Calculated properties

With r²SCAN+D3(BJ)-ATM, we obtain for SiH3F2NOS [P-1] (at 0.5 GPa) a V/N of 13 Å3/atom.

With HSE12s, we obtain for orthorhombic CuAgRuCo [#25] (remark: doubtful: it relaxed to a cell whose proportions differ from the given one's by over 8%) a V/N of 15 Å3/atom.

With MACE-MPA-0+D3(BJ) (machine-learned potential), we obtain for rhombohedral Zn3Mg4O7 [#166] (-1% biaxial strain in the (0001) plane) a V/N of 9 Å3/atom.

Calculations on cubic calcium fluoride [#225] (+3% biaxial strain in the (110) plane) with HSE06 yield a V/N of 14 Å3/atom. Measurements on unstrained CaF2 (Fm-3m) find a volume of 13.59 Å³/atom (diffraction).

With PBEsol, we obtain for Bi2YS4Cl [C2/m] a V/N of 24 Å3/atom.

With r2SCAN, we obtain for D019 trititanium aluminide a V/N of 17 Å3/atom. As measured, Ti3Al (P63/mmc) has a volume of 16.72 Å³/atom (300 K, diffraction).

With r2SCAN, we obtain for TaRuCoGa [F-43m] a V/N of 14 Å3/atom.

Calculations on L21-AlNi2Ti with PBEsol yield a V/N of 12 Å3/atom.